A free-standing 2D crystal of monoclinic WMoS4 (#12) (1-layer slab) was studied in PBE+D3(BJ), where its cleaving energy equals 0.5 J/m2.

Within vdW-DF-cx, a free-standing 2D crystal of monoclinic SnPtS4 (#10) (1-layer slab) is found to have an E_vac − E_VBM of 6.2 eV.

The (111) surface of fluorite-type CoSi2 (Fm-3m) (15.3 Å film) was studied in PW91, where its vacuum work function equals 5.1 eV. As measured, CoSi2 (Fm-3m) has a work function of 4.62 eV (polycrystal).

Within HSE, a free-standing 2D crystal of tetradymite-type Sb2SeTe2 (3 monolayers) is found to have a computed lowest direct bandgap of 0.447 eV. Measurements on bulk Sb2SeTe2 (R-3m) find a band gap of 0.34 eV (296 K, optical transmission).

Within GGA-PBE, monoclinic CdMg2O3 (#8) is found to have a D_calc of 4.239 g/cm^3, an average nearest-neighbour interatomic distance of 2.025 angstrom, an a-axis length of 12.37 angstrom, a lattice constant b of 3.389 angstrom, a c of 8.025 angstrom and a conventional-cell β of 103.2 °.

the hexagonal MgPb3 (11-20) surface (#187) (3.5 Å thick film) was studied in GGA-PBE, where its surface formation energy equals 0.4 J/m2.

Within revPBE+D3(BJ), the hexagonal Mg3Au (0001) surface (#194) (8.5 Å thick film) is found to have a vacuum work function of 3.1 eV.

Within GGA-PBEsol, a Ga-on-Si substitution (site 4 of 5) in trigonal Sn3Si5 (#156) (1 in every 20 substituted) is found to have a substitution energy of 0.0 eV.